[EAM (force field)] Ag7Au (C2/m): volume per atom = 17 Å³ per atom
[vdW-DF-C09] 2H-tungsten telluride, +0.75% uniaxial strain along [11-20]: volume per atom = 25 Å³ per atom
[rev-vdW-DF2] Zr3PtS6Se2 (C2/m): volume per atom = 22 Å³ per atom
[PET-OMAD-S+D3(BJ) (machine-learned potential)] gray As (R-3m) (remark: doubtful: it relaxed to a cell whose proportions differ from the given one's by over 8%): volume per atom = 20 Å³ per atom; vs lab value: volume 21.30 Å³/atom (4 K, diffraction)